Within r²SCAN, MgBeZn<sub>2</sub>Se<sub>4</sub> (I-42m) is found to have an atomic volume of 22.0 Å3/atom.

Within r2SCAN+rVV10, Nb (Im-3m) (+0.8% biaxial strain in the (110) plane) is found to have an atomic volume of 18.0 Å3/atom. Experiment gives unstrained Nb (Im-3m) a volume of 17.98 Å³/atom (diffraction).